Computed values

ZrIr2 [Fd-3m] by DFT (r2SCAN) -> calculated band gap E_g 0.00 eV [experiment: band gap = 0 eV (a metal, no gap)]
W3MoS7Se [P3m1] by PBE+D3(BJ) -> volume 17.7 A^3/atom